Crystal	Symmetry	Case	Theory	Remark	Result	experimental value
CrMn2AlB4	Pmmm, No. 47	-	MACE-MPA-0 (machine-learned potential)	-	frequency of the lowest Γ-point optical mode (negative values denote imaginary frequencies) 143.7 1/cm	-
K3TeO3F3	R3, No. 146	(0001)-plane biaxial strain: +1.5%	SevenNet-l3i5+D3(BJ) (machine-learned potential)	-	energy difference ΔE with respect to the unstrained lattice 1.561 meV/atom; average in-plane normal stress (+ tensile, − compressive) 0.948 GPa	-
PtNiAl2	Pm-3m	-	DFT (r2SCAN)	-	ρ_calc 9.765 g cm⁻³; ⟨dNN⟩ 2.522 Å; unit-cell edge length a 5.938 Å	-
VCuTe2	P2_1/m, No. 11	-	PET-OMat-S (machine-learned potential)	-	formation enthalpy -0.24 eV/atom	-
BiSbTe3	-	sheet	MS2	-	conduction band minimum below the vacuum level 4.33 eV	-
GaSiO3	P-31m, No. 162	-	HSE12	-	calculated minimum direct band gap 5.871 eV; direction-averaged hole mass mh (harmonic mean) 0.591 mₑ	-
Zr3S2Se2Te2	P-3m1, No. 164	(0001)-plane biaxial strain: +2%	r2SCAN+D3(BJ)	-	unit-cell edge length a 3.884 Å; unit-cell parameter c 18.66 Å; ρ_calc 5.115 g cm⁻³; ⟨dNN⟩ 2.695 Å; shortest S–neighbor distance in the first coordination shell 2.569 Å; longest S–X distance (X = first-shell neighbor) 2.569 Å	-
Co5AgAl6	Cmmm, No. 65	-	PBEsol+DMFT	-	calculated band gap 0.00 eV	-
Li2CdSiTe4	P1, No. 1	-	SevenNet-0 (machine-learned potential)	-	V/N 30.4 Å^3/atom	-
Ir3CuN	Pm-3m, No. 221	-	WC	-	calculated band gap 0.00 eV	-
Cd2Cu5S7	R3m, No. 160	-	PET-OMat-S (machine-learned potential)	-	bulk modulus B 70 GPa	-
chromium sulfide chloride	Pmmn, No. 59	-	hybrid DFT (HSE06)	doubtful	calculated band gap 1.69 eV	-
ordered Sc4As0.5P0.5Bi3	Immm, No. 71	(100)-plane biaxial strain: -1%	DFT-LDA	-	calculated band gap 0.00 eV	-
Nb	Im-3m	-2% uniaxial strain along [001]	SevenNet-l3i5 (machine-learned potential)	-	V/N 18.2 Å^3/atom	unstrained Nb (Im-3m): volume 17.98 Å³/atom (diffraction)
CuAgAsO3	Pc, No. 7	-	HSE12s+SOC	-	effective mass of electrons 1.51 mₑ	-
RbCN	R3m, No. 160	using the KCN cell parameters	DFT-LDA	-	direction-averaged hole mass mh (harmonic mean) 1.944 mₑ	-